Simulation summary

EuB2O3F2 (P321)
functional: the Hubbard-I limit (on PBEsol, with multiplets scaled to measurement)
valence of the f ion in the Hubbard-I limit: 2

LaIrC2 (P4_1)
functional: DFT-r2SCAN
crystal density: 9.68 g/cm3
atomisation energy per atom: 6.99 eV per atom
density of states at the Fermi level: 0.15 per eV per atom